[PET-OMat-S (machine-learned potential)] PtCu5 intermetallic in Cmmm, neutral Pt_Cu (site 3 of 3), 36-atom cell, Pt-rich: defect formation energy = -0.33 eV
[LDA] demicheleite-(I) (BiSI): calculated widest gap near the Fermi level = 1.567 eV, calculated gap between filled and empty levels = 1.567 eV; vs experimental value: band gap 1.56 eV (experimental value quoted from Springer Materials)